{"compound": "MgBrCl (magnesium chloride bromide)", "space_group": "#14", "method": "an optimally tuned hybrid (PBE-based)", "tuned short-range exact-exchange mixing parameter [%]": 48.3, "spread Ω of the Wannier function used in the optimal tuning [Å²]": 1.72}
{"compound": "KCaF3 (potassium calcium trifluoride)", "space_group": "#123", "method": "r²SCAN", "magnetic moment per atom [Bohr magnetons per atom]": 0.0}
{"compound": "NbFeCo4Al2", "space_group": "#123", "method": "r²SCAN", "cell volume per atom [Å³ per atom]": 12}
{"compound": "hexagonal gadolinium sesquioxide", "space_group": "#164", "system": "U: 5, valence: 3", "method": "r2SCAN+U, with Gd³⁺ and U = 5 eV", "position of the highest occupied 4f level (r2SCAN+U) [eV]": -4.9, "lowest empty 4f level in r2SCAN+U [eV]": 6.8}
{"compound": "CsPaTe3", "space_group": "I4/mcm", "method": "r2SCAN+rVV10", "magnetic moment per atom [Bohr magnetons per atom]": 0.0}
{"compound": "CuNiF6", "space_group": "#2", "method": "r2SCAN+U", "cell volume per atom [Å³ per atom]": 11}
{"compound": "NaP (sodium monophosphide)", "space_group": "#20", "method": "r²SCAN", "formation energy from the elements [eV atom⁻¹]": -0.5}
{"compound": "Cs2CaSn4", "space_group": "#15", "method": "r²SCAN", "formation energy from the elements [eV atom⁻¹]": -0.4}
{"compound": "Cr4FeB3", "space_group": "#140", "method": "r²SCAN", "density [g/cm3]": 6.78, "cohesive energy E_c [eV atom⁻¹]": 4.93, "electronic DOS g(E_F) [per eV per atom]": 0.479}
{"compound": "Ca4N3", "space_group": "#227", "method": "r²SCAN", "cell volume per atom [Å³ per atom]": 18}
{"compound": "TaFeB", "space_group": "P-62m", "system": "no spin", "method": "GGA-PBE", "density [g/cm3]": 12.51, "cohesive energy E_c [eV atom⁻¹]": 7.06, "electronic DOS g(E_F) [per eV per atom]": 0.61}
{"compound": "EuPtIn4", "space_group": "Cmcm", "method": "r²SCAN", "site magnetic moment (max.) [Bohr magnetons]": 6.84, "net magnetization [T]": 0.00, "abs(P(E_F)) [%]": 0.0, "magnetic energy difference ΔE = E_other − E_FM (lowest-energy other order) [meV per magnetic atom]": -10}
{"compound": "CoI6", "space_group": "#88", "method": "r2SCAN+U+rVV10", "site magnetic moment (max.) [Bohr magnetons]": 2.55, "net magnetization [T]": 0.00, "magnetic energy difference ΔE = E_other − E_FM (lowest-energy other order) [meV per magnetic atom]": -3.8}
{"compound": "NaAgI2", "space_group": "#122", "method": "r2SCAN+rVV10", "density [g/cm3]": 4.65, "cohesive energy E_c [eV atom⁻¹]": 2.60}
{"compound": "RbLiTe", "space_group": "P63/mmc", "method": "HSE", "calculated bandgap energy [eV]": 2.9}
{"compound": "BaMg5Sb4", "space_group": "#59", "system": "NM calculation", "method": "r2SCAN+rVV10", "calculated minimum direct band gap [eV]": 0.89}
{"compound": "NpPdAs", "space_group": "#194", "method": "r²SCAN", "magnetic moment per atom [Bohr magnetons per atom]": 1.3}
{"compound": "K2RuNbO6", "space_group": "#148", "method": "r²SCAN", "density [g/cm3]": 4.11, "energy above the lowest-energy combination of other phases [meV per atom]": 26, "cohesive energy E_c [eV atom⁻¹]": 5.22}
{"compound": "RbSr2I4Br", "space_group": "#140", "method": "r2SCAN+rVV10", "magnetic moment per atom [Bohr magnetons per atom]": 0.0}
{"compound": "GdPdAl", "space_group": "#189", "method": "r²SCAN", "density [g/cm3]": 7.97, "energy above the lowest-energy combination of other phases [meV per atom]": 11, "cohesive energy E_c [eV atom⁻¹]": 4.76, "electronic DOS g(E_F) [per eV per atom]": 0.55}
{"compound": "MgGaSe2Br", "space_group": "P63mc", "method": "a learned potential, harmonic, on a structure that the potential relaxed and DFT didn't", "minimum optical mode frequency at Γ from a machine-learning force field (MLFF, imaginary modes negative) [1/cm]": 18, "ω_max(Γ) (MLIP, no LO-TO splitting) [1/cm]": 349, "lowest cell-doubling zone-boundary phonon frequency (MLIP, imaginary modes shown as negative) [1/cm]": 12, "MLIP minimum phonon frequency ω_min (negative if imaginary, otherwise 0) [1/cm]": 0, "MLIP maximum phonon frequency [1/cm]": 350, "MLIP-predicted mean phonon wavenumber [1/cm]": 165}
{"compound": "CsGeCl3", "space_group": "Cmc21", "method": "HSEsol", "calculated bandgap energy [eV]": 4.7}
{"compound": "D022 TaNi3", "method": "r²SCAN", "formation energy from the elements [eV atom⁻¹]": -0.3}
{"compound": "Ta2Cu3Ga", "space_group": "P63/mmc", "method": "GGA-PBE", "density [g/cm3]": 12.11, "energy above the lowest-energy combination of other phases [meV per atom]": 63, "cohesive energy E_c [eV atom⁻¹]": 4.96, "electronic DOS g(E_F) [per eV per atom]": 1.09}
{"compound": "Fe5Co3", "space_group": "#229", "method": "GGA-PBE", "formation energy from the elements [eV atom⁻¹]": -0.1}
{"compound": "orthorhombic perovskite sodium metatantalate", "space_group": "#62", "method": "HSE", "formation energy from the elements [eV atom⁻¹]": -2.7, "expt.": "formation enthalpy = -1378 kJ/mol (orthorhombic perovskite, powder, 298 K, oxide melt solution calorimetry with thermochemical cycle)"}
{"compound": "RaZrF6", "space_group": "#148", "method": "HSE", "calculated bandgap energy [eV]": 9.0}
{"compound": "K2PdCl6 (dipotassium hexachloropalladate)", "space_group": "#225", "method": "GGA-PBE", "formation energy from the elements [eV atom⁻¹]": -1.2, "expt.": "formation enthalpy = -277 kcal/mol"}
{"compound": "alpha-palladous chloride", "method": "r2SCAN+rVV10", "magnetic moment per atom [Bohr magnetons per atom]": 0.0}
{"compound": "Sb2PoTe2", "space_group": "#166", "method": "r2SCAN+D4", "cell volume per atom [Å³ per atom]": 34}
{"compound": "luberoite (Pt5Se4)", "method": "r²SCAN", "Se p character at E_F [%]": 40}
{"compound": "FeF3 (ferric fluoride)", "space_group": "#155", "method": "r2SCAN+U", "density [g/cm3]": 3.23, "expt.": "FeF3 (hexagonal): density = 3.52 g/cm³"}